DFT results

rock salt NbC in Fm-3m by LDA → density of states within about 0.4 eV of the Fermi level 0.362 states/eV per atom, Drude plasma energy (mean over directions) 7.559 eV, resistivity times mean free path, ρλ (mean over directions) 7.069 10⁻¹⁶ Ω m²
face-centered cubic Rh by rev-vdW-DF2 → density of states within about 0.4 eV of the Fermi level 1.431 states/eV per atom
cubic Al₄Rh₃Ni in Im-3m by LDA (VWN) → density of states within about 0.4 eV of the Fermi level 0.440 states/eV per atom
Li3Ca in Pm-3m by PBEsol → density of states within about 0.4 eV of the Fermi level 0.758 states/eV per atom, highest zone-centre vibration of the computed cell 277.5 cm⁻¹
hexagonal AlTi in P-6m2, 3/3 superlattice by PBEsol → density of states within about 0.4 eV of the Fermi level 0.907 states/eV per atom, Drude plasma energy (mean over directions) 4.320 eV, Drude plasma energy (in the basal plane) 4.646 eV, Drude plasma energy (along c) 3.580 eV, resistivity times mean free path, ρλ (mean over directions) 9.841 10⁻¹⁶ Ω m², resistivity times mean free path, ρλ (in the basal plane) 8.896 10⁻¹⁶ Ω m²
tetragonal PbAl in P4/mmm by PBE (remark: doubtful) → density of states within about 0.4 eV of the Fermi level 0.552 states/eV per atom
tetragonal Al₂RhRu in P4/mmm, 1/1 superlattice by PBE (remark: doubtful) → density of states within about 0.4 eV of the Fermi level 0.418 states/eV per atom
cubic PbBiAu₄ in F-43m by r2SCAN → density of states within about 0.4 eV of the Fermi level 0.306 states/eV per atom, energy of mixing from Au2Pb and Au2Bi in the Fd-3m structure -8.023 meV/atom
tetragonal Ru₂Ti in I4/mcm by PBE → density of states within about 0.4 eV of the Fermi level 1.053 states/eV per atom
rock salt TiC by WC → density of states within about 0.4 eV of the Fermi level 0.162 states/eV per atom
CsCl-type MgRh in Pm-3m by LDA → density of states within about 0.4 eV of the Fermi level 0.790 states/eV per atom
cubic Zr₃HfN₄ in Pm-3m by WC → density of states within about 0.4 eV of the Fermi level 0.321 states/eV per atom
pyrite-type CuS₂ by revTPSS → density of states within about 0.4 eV of the Fermi level 0.500 states/eV per atom
cubic WV in Pm-3m by PW91 → density of states within about 0.4 eV of the Fermi level 0.806 states/eV per atom, energy of mixing from V and W in the Im-3m structure -80.61 meV/atom
cubic Sc₃HfN₄ in Pm-3m by PBEsol (remark: doubtful) → density of states within about 0.4 eV of the Fermi level 0.143 states/eV per atom
tetragonal AgLi in P4/nmm, 4/4 superlattice by PBE → density of states within about 0.4 eV of the Fermi level 0.349 states/eV per atom
AlB2-type ZrB₂ by PW91 → density of states within about 0.4 eV of the Fermi level 0.094 states/eV per atom
bcc Mo by r2SCAN → density of states within about 0.4 eV of the Fermi level 0.596 states/eV per atom, Drude plasma energy (mean over directions) 8.671 eV, resistivity times mean free path, ρλ (mean over directions) 6.242 10⁻¹⁶ Ω m² [observed: plasma energy 7.5 eV; Mo (Im-3m): product of resistivity and mean free path 7.7 10⁻¹⁶ Ω m² (film, 295 K, by Fuchs' model, Fuchs-Sondheimer fit of resistivity against thickness)]
trigonal HgCd₂La₃ in P-3m1 by PBEsol → density of states within about 0.4 eV of the Fermi level 1.082 states/eV per atom, energy of mixing from LaCd and LaHg in the Pm-3m structure 1.506 meV/atom
cubic YLa₃S₄ in Pm-3m by PBEsol → density of states within about 0.4 eV of the Fermi level 0.512 states/eV per atom, shear modulus (Hill average) 44.54 GPa, Young's modulus (Hill average) 115.2 GPa, highest zone-centre vibration of the computed cell 284.4 cm⁻¹, energy of mixing from LaS and YS in the Fm-3m structure 33.05 meV/atom, Poisson's ratio (Hill average) 0.293
Li7Mg in P-6m2 by PBE → density of states within about 0.4 eV of the Fermi level 0.453 states/eV per atom, highest zone-centre vibration of the computed cell 347.9 cm⁻¹, energy of mixing from Mg and Li in the P63/mmc structure -15.59 meV/atom
AlB2-type TiB₂ in P6/mmm by MS2 → density of states within about 0.4 eV of the Fermi level 0.128 states/eV per atom
cubic Al₃Ru₄Si in Im-3m by LDA → density of states within about 0.4 eV of the Fermi level 0.565 states/eV per atom, shear modulus (Hill average) 128.0 GPa, Young's modulus (Hill average) 327.9 GPa, highest zone-centre vibration of the computed cell 383.7 cm⁻¹, energy of mixing from RuAl and RuSi in the Pm-3m structure -40.72 meV/atom, Poisson's ratio (Hill average) 0.281
Hf2CN in P4/mmm by PBEsol → density of states within about 0.4 eV of the Fermi level 0.213 states/eV per atom, shear modulus (Hill average) 208.7 GPa, Young's modulus (Hill average) 499.7 GPa, highest zone-centre vibration of the computed cell 585.6 cm⁻¹, energy of mixing from HfC and HfN in the Fm-3m structure -63.33 meV/atom, Poisson's ratio (Hill average) 0.197